r²SCAN predicts that Mg3BN3 (P4/mmm) (-3% biaxial strain in the (001) plane) has a mean atomic volume of 10.1 Å3/atom. As measured, unstrained Mg3BN3 (P63/mmc) has a volume of 12.46 Å³/atom (diffraction). r²SCAN+D3(BJ) gives MoSTe (Cm, No. 8) (-1.5% strain applied along the [010] axis) a mean atomic volume of 21.8 Å3/atom. r²SCAN predicts that In5Al2Sb3As4 (R3m) has a mean atomic volume of 29.7 Å3/atom. BEEF-vdW predicts that LiO<sub>8</sub> (Cm, No. 8) (at 1.5 gigapascals) has a mean atomic volume of 10.9 Å3/atom. PET-OMAD-S (machine-learned potential) predicts that YAlN2 (P3m1) has a mean atomic volume of 14.1 Å3/atom. GGA-PBEsol predicts that Ti<sub>2</sub>Ge (Fmmm, No. 69) has a mean atomic volume of 15.7 Å3/atom. PET-OMAD-S (machine-learned potential) gives La2BiO2 (I4/mmm) a mean atomic volume of 23.4 Å3/atom. MACE-MPA-0 (machine-learned potential) predicts that LuIr2Al3 (P6/mmm) has a mean atomic volume of 16.9 Å3/atom. r²SCAN predicts that ZnCdHfO<sub>4</sub> (Amm2, No. 38) has a mean atomic volume of 12.9 Å3/atom. PET-MAD-S 1.6 (machine-learned potential) gives ordered RbIn<sub>2</sub>I<sub>0.5</sub>Cl<sub>0.5</sub>Br<sub>2</sub> (Cmmm, No. 65) a mean atomic volume of 38.7 Å3/atom. GGA-PBEsol gives Sc2AsS (R-3m) a mean atomic volume of 18.4 Å3/atom. r²SCAN gives AgSbS (C2/m, No. 12) (at 3 gigapascals) a mean atomic volume of 22.6 Å3/atom. LDA gives A15 V<sub>3</sub>Sn a mean atomic volume of 14.4 Å3/atom. In experiments on it, the volume is 15.23 Å³/atom (diffraction). MACE-MPA-0 (machine-learned potential) gives CuMn<sub>2</sub>As<sub>2</sub>O<sub>8</sub> (P-1, No. 2) a mean atomic volume of 13.7 Å3/atom. GAM gives Ba<sub>2</sub>Sr<sub>2</sub>P<sub>2</sub>O (I4/mmm, No. 139) a mean atomic volume of 29.4 Å3/atom. GFN1-xTB (tight binding) predicts that B<sub>3</sub>NP<sub>2</sub> (Imm2, No. 44) (-1.5% strain applied along the [010] axis) has a mean atomic volume of 9.6 Å3/atom. PET-OMAD-S (machine-learned potential) gives CaF<sub>2</sub> (calcium fluoride) (Fm-3m, No. 225) a mean atomic volume of 13.3 Å3/atom. In the lab, it shows a volume of 13.50 Å³/atom (100 K, diffraction). optB88-vdW gives CdAt<sub>2</sub> (R-3m, No. 166) (at 1 gigapascals) a mean atomic volume of 38.8 Å3/atom. PBE0+SOC predicts that Sc<sub>2</sub>Se<sub>3</sub> (scandium(III) selenide) (Pnma, No. 62) (+4.5% (001) biaxial strain) has a mean atomic volume of 22.1 Å3/atom. SCAN+rVV10 gives Mo<sub>3</sub>PtS<sub>7</sub>Te (P3m1, No. 156) a mean atomic volume of 19.2 Å3/atom. r²SCAN gives ordered Ge<sub>0.5</sub>Si<sub>5.5</sub>C (R3m, No. 160) (-1.6% strain applied along the [0001] axis) a mean atomic volume of 17.3 Å3/atom. r²SCAN predicts that ordered Mg<sub>0.5</sub>Zn<sub>0.5</sub>O (R-3m, No. 166) (+1.6% strain applied along the [0001] axis) has a mean atomic volume of 9.6 Å3/atom. MACE-MPA-0 (machine-learned potential) predicts that NiCuAl2 (P-6m2) has a mean atomic volume of 12.9 Å3/atom. SevenNet-0 (machine-learned potential) predicts that SrAu<sub>2</sub>Cd (R-3m, No. 166) has a mean atomic volume of 25.9 Å3/atom. GGA-PBEsol predicts that RbKPdBr<sub>4</sub> (Pmmm, No. 47) (at 6 gigapascals) has a mean atomic volume of 26.9 Å3/atom. optB88-vdW predicts that SrCuAs (P6<sub>3</sub>/mmc, No. 194) has a mean atomic volume of 23.0 Å3/atom. rev-vdW-DF2 predicts that Sn<sub>2</sub>In<sub>2</sub>STe<sub>4</sub> (P-3m1, No. 164) has a mean atomic volume of 30.1 Å3/atom. PET-OMAD-S (machine-learned potential) predicts that SrAl<sub>2</sub>Si<sub>2</sub>O<sub>8</sub> (strontium aluminosilicate) (P-3, No. 147) has a mean atomic volume of 13.7 Å3/atom. HSE predicts that CuZn<sub>3</sub>Te<sub>4</sub> (P-43m, No. 215) (-2% (110) biaxial strain) has a mean atomic volume of 27.4 Å3/atom. LDA gives antifluorite dimagnesium carbide (+2.25% (110) biaxial strain) a mean atomic volume of 13.3 Å3/atom. rMS-RPBEl gives NiPdIn<sub>4</sub> (P4/mmm, No. 123) a mean atomic volume of 20.8 Å3/atom. r²SCAN+D3(BJ) gives AsTeCl (P6<sub>3</sub>mc, No. 186) a mean atomic volume of 26.7 Å3/atom.